r2SCAN+rVV10 gives BaRaPdO3 (C2/c) a volume per atom of 17.9 Å³/atom. r2SCAN+rVV10 gives TiAgZnGa (Pmmm) a volume per atom of 15.6 Å³/atom. r2SCAN+D3(BJ)-ATM predicts that palladium tetrafluoride (Fdd2) (biaxially strained by +2.4% in the (001) plane) has a volume per atom of 12.5 Å³/atom. In experiments on unstrained PdF4 (Fdd2), the volume is 12.57 Å³/atom (diffraction). PET-OMat-S (machine-learned potential) gives LuPtGe3 (I4mm) a volume per atom of 19.6 Å³/atom. DFT-r2SCAN gives MoAl (Pmma) a volume per atom of 15.2 Å³/atom. DFT-HSE06 gives H-phase Ti2AlN (uniaxial [1-100] strain of -1%) a volume per atom of 12.8 Å³/atom. DFT-PBEsol gives chalcostibite copper antimony disulfide (Pnma) (uniaxial [010] strain of -0.8%) a volume per atom of 19.9 Å³/atom. In experiments on unstrained CuSbS2 (Pnma), the volume is 20.69 Å³/atom (diffraction). DFT-r2SCAN gives Mg2MnRuAl2 (Cmmm) a volume per atom of 18.9 Å³/atom. rSCAN gives Sc6In2O (Fm-3m) a volume per atom of 20.0 Å³/atom. vdW-DF3-opt1 gives Hf2SSeTe2 (Imm2) a volume per atom of 27.6 Å³/atom. DFT-r2SCAN gives Pt3Ag2 (C2/m) a volume per atom of 15.9 Å³/atom. PBEsol+D3 gives Li2CdGeSe2Te2 (Fmm2) a volume per atom of 26.3 Å³/atom.